SevenNet-l3i5 (machine-learned potential) gives ordered In$_{0.2}$Al$_{0.8}$P [R3m] a bulk modulus of 74 GPa. In experiments on Sr2CuWO6 (I4/m) at ambient pressure, the ordered moment is 0.57 μB (for Cu, 3 K, high-flux neutron powder diffraction). GGA-PBE predicts that Sr$_{2}$CuWO$_{6}$ [Fm$\bar{3}$m] (under 2 GPa) has a density of states within about 0.2 eV of the Fermi level of 0.197 states/eV per atom, a spin polarisation near the Fermi level of -96.22 % and a largest spin moment on one atom of 0.636 μB. MACE-MPA-0 (machine-learned potential) gives FePtCo$_{6}$ [P4/mmm] a formation energy of -0.01 eV/atom. GGA-PBEsol gives ordered In$_{0.5}$Ga$_{0.5}$P$_{0.25}$As$_{0.75}$ [R3m] a lattice constant a of 4.116 Å, a lattice constant c of 40.45 Å, a density of 5.245 g/cm³ and a mean distance to the nearest neighbour of 2.476 Å. In experiments on LaTiO3 (orthorhombic perovskite, Pnma) at ambient pressure, the band gap is 0.2 eV (Mott gap). PBE+U gives cubic LaTiO3 [Pm-3m] (at 4 GPa) a calculated band gap of 0.00 eV. GGA-PBE gives RuAsP [Pmn2$_{1}$] (-2.25% uniaxial strain parallel to [001]) a longest distance from Ru to its first shell of neighbours of 2.515 Å. SCAN predicts that TiBiFe2O6 [No. 146] (at 6 GPa) has a magnetic moment of 0.01 μB/atom. GGA-PBEsol predicts that HfSiO4 [C2] (remark: doubtful) has a hole mass (harmonic mean over directions) of 2.087 m_e. rev-vdW-DF2 predicts that ordered GaTe$_{0.5}$Se$_{0.5}$ [P6$_{3}$mc] has an electron effective mass of 0.09 m_e. EAM (force field) gives ZrWCu$_{6}$ [Pmm2] a bulk modulus of 101 GPa. Experiment gives AlCu (C2/m) a volume of 14.03 Å³/atom (diffraction). GGA-PBEsol gives AlCu [R-3m] a volume of 13.4 Å³/atom. GGA-PBE predicts that GeZrO$_{3}$ [Pm$\bar{3}$m] has a shear modulus (Hill average) of 67.85 GPa, a Young's modulus (Hill average) of 178.2 GPa, an elastic constant C11 of 310.4 GPa, an elastic constant C12 of 82.90 GPa and an elastic constant C44 of 47.36 GPa. PET-OMat-S (machine-learned potential) predicts that ScGaAl2N4 [P3m1] has a formation energy of -1.22 eV/atom. GGA-PBE predicts that Cs$_{2}$TiWCl$_{6}$ [P$\bar{3}$m1] has a density of 4.179 g/cm³, a mean distance to the nearest neighbour of 2.722 Å, a lattice constant a of 7.892 Å, a lattice constant c of 5.233 Å and a mean distance from the Cl site to its 2 nearest neighbours of 2.532 Å. PBE+D2 predicts that Fe$_{3}$Pd$_{5}$ [Pmm2] has a magnetic moment of 1.32 μB/atom. GGA-PBEsol predicts that Zr3CN2 [I4/mmm] has a density of states within about 0.2 eV of the Fermi level of 0.270 states/eV per atom, a Drude plasma energy (mean over directions) of 6.519 eV, a Drude plasma energy (in the basal plane) of 7.067 eV, a Drude plasma energy (along c) of 5.254 eV, a resistivity times mean free path, ρλ (mean over directions) of 10.19 10⁻¹⁶ Ω m² and a resistivity times mean free path, ρλ (in the basal plane) of 8.836 10⁻¹⁶ Ω m². GGA-PBEsol predicts that Rh3Al [P-6m2] (on the lattice of Co3Al) has a resistivity times mean free path, ρλ (in the basal plane) of 5.316 10⁻¹⁶ Ω m² and a resistivity times mean free path, ρλ (along c) of 10.28 10⁻¹⁶ Ω m². GW (G0W0 from LDA) predicts that HfSSe [P3m1] has a calculated band gap of 1.11 eV. PET-OMat-S+D3(BJ) (machine-learned potential) predicts that AlAsS$_{2}$Se$_{2}$ [P$\bar{4}$] has a volume of 26.0 Å³/atom. TASK predicts that ordered Sn$_{0.125}$Si$_{0.875}$ [R3] (under 6 GPa) has a calculated band gap of 0.00 eV. Stillinger-Weber (force field) gives ordered Hg$_{0.5}$Zn$_{0.5}$S$_{0.75}$Se$_{0.25}$ [P3m1] (-1.2% isotropic strain within the (11$\bar{2}$0) plane) a volume of 22.8 Å³/atom. GGA-PBE predicts that ordered Cd$_{0.8}$Zn$_{0.2}$Te [Imm2] (-1.5% isotropic strain within the (001) plane) has an electron effective mass of 0.06 m_e. GGA-PBE predicts that Hg$_{3}$S$_{2}$Se [P$\bar{3}$m1] (constrained to the Pb$_{3}$S$_{2}$Se lattice) (remark: without LO-TO splitting) has a highest zone-center phonon of 98 cm-1. GGA-PBEsol gives Zn3S2Se [P3m1] (+1.2% biaxial strain in the (0001) plane) a lattice constant a of 3.902 Å, a lattice constant c of 18.75 Å, a density of 4.557 g/cm³, a mean distance to the nearest neighbour of 2.350 Å, a shortest distance from Zn to its first shell of neighbours of 2.318 Å and a longest distance from Zn to its first shell of neighbours of 2.443 Å. MACE-MPA-0 (machine-learned potential) predicts that B2 IrAl [Pm-3m] has a shear modulus (Hill average) of 109.7 GPa, a Young's modulus (Hill average) of 289.3 GPa, an elastic constant C11 of 374.2 GPa, an elastic constant C12 of 211.3 GPa, an elastic constant C44 of 133.9 GPa and a Poisson's ratio (Hill average) of 0.318. WC gives ordered Cr$_{2}$Ga$_{0.5}$Al$_{0.5}$C [P$\bar{6}$m2] (+0.5% isotropic strain within the (0001) plane) a density of states within about 0.2 eV of the Fermi level of 0.863 states/eV per atom. GGA-PBEsol predicts that η-AuSn4 [Ccce] has a density of states within about 0.2 eV of the Fermi level of 0.423 states/eV per atom. PBE+D3(BJ) gives CuSn$_{5}$O$_{6}$ [Cm] (under 10 GPa) a calculated band gap of 0.00 eV. PET-MAD-S 1.6 (machine-learned potential) predicts that GaAlB2N4 [Cm] (Cm order with 46% unlike pairs) has an energy relative to the Cm order with 54% unlike pairs of 46.30 meV/atom. GGA-PBEsol gives Al$_{2}$PBi [R$\bar{3}$m] (+2.4% isotropic strain within the (0001) plane) a lattice constant a of 3.779 Å, a lattice constant c of 20.31 Å, a density of 5.830 g/cm³, a mean distance to the nearest neighbour of 2.665 Å, a shortest distance from Bi to its first shell of neighbours of 2.998 Å and a longest distance from Bi to its first shell of neighbours of 2.998 Å. rVV10 gives MnSbS$_{3}$ [R$\bar{3}$] a lattice constant a of 6.438 Å, a lattice constant c of 17.68 Å, a density of 4.283 g/cm³, a mean distance to the nearest neighbour of 2.425 Å, a shortest distance from S to its first shell of neighbours of 2.366 Å and a longest distance from S to its first shell of neighbours of 2.929 Å. r2SCAN meta-GGA gives AgPb$_{3}$ [Pm$\bar{3}$m] a density of states within about 0.2 eV of the Fermi level of 0.568 states/eV per atom.